crystal  symmetry  system  functional  remark  top optical phonon [cm-1]  experiment
Ba₂OPo  P4/nmm  -  PET-MAD-S 1.6 (machine-learned potential)  without LO-TO splitting  366  -
C₃Si  Pmma  -  r2SCAN  without LO-TO splitting  1127  -
zinc-blende HgTe  -  +2.4% biaxial strain parallel to (001)  PET-MAD-S 1.6+D3(BJ) (machine-learned potential)  without LO-TO splitting  106  HgTe (zinc blende, F-43m): highest zone-centre phonon = 116 cm⁻¹ (film, 1.5 K, resonant Raman scattering)
Sn₂Rh  Fm3̄m  -1% biaxial strain parallel to (001)  HISS  without LO-TO splitting  177  -
In3AlS6  Cm  +1.2% shear strain between [100] and [010]  CHGNet 0.3.0+D3(BJ) (machine-learned potential)  without LO-TO splitting  478  -
KMg4Sb3  R-3m  +1% biaxial strain in the (0001) plane  PBEsol  without LO-TO splitting  302  -
NbSi  Cmcm  -  PET-OMAD-S (machine-learned potential)  without LO-TO splitting  426  -
ZnNiPdCa₂  Imm2  -  PBEsol  without LO-TO splitting  220  -
SnPd₄Y₂Si₃  Amm2  lattice fixed to that of Y₂Mn₄SnSi₃  PBEsol  without LO-TO splitting  468  -
ZnInAlS4  I-4  -  PBEsol  without LO-TO splitting  437  -
Al₂InNiZn₂Ti₃  Amm2  -  SevenNet-l3i5 (machine-learned potential)  without LO-TO splitting  306  -
Co₄Cr₃Ge₂  P3̄m1  -  PBEsol  without LO-TO splitting  300  -